Simulation summary

According to r2SCAN+rVV10, Sr$_2$CuH$_5$ (Ama2) has a heat of formation of -0.54 eV/atom.
At the r2SCAN level, Lu4Si9O3N14 (Cm) shows a density of 5.37 g/cc, an energy relative to the most stable decomposition products of 102 meV per atom and a crystal binding energy relative to isolated atoms of 6.21 eV/atom.
According to r2SCAN, LiTiTa$_2$N$_4$ (P-3m1) has a heat of formation of -1.34 eV/atom.
According to r2SCAN, Ba$_3$YIn$_2$O$_4$ (P-42$_1$m) has a theoretical energy gap of 0.00 eV.
According to rev-vdW-DF2, 3R-GaSe has a V/N of 25.0 Å³ per atom. Experimentally, GaSe (P63/mmc) has a volume of 24.24 Å³/atom (diffraction).
At the r2SCAN+rVV10 level, TlGeAsO$_6$ (P2/m) shows a heat of formation of -1.44 eV/atom.
At the HSE06 level, CaSm2NiO6 (P21/c) (remark: 4f levels left out) shows a theoretical energy gap of 3.19 eV.
At the r2SCAN+rVV10 level, LaGa3Te6 (C2/c) shows a V/N of 32.6 Å³ per atom.